DFT results

Cs2O (dicesium oxide) (Fd-3m) / r²SCAN+rVV10 / volume 32.2 Å³ per atom; vs expt.: Cs2O (R-3m): volume 33.10 Å³/atom (diffraction)
PbTh2O5 (C2/m) / r²SCAN+rVV10 / volume 16.2 Å³ per atom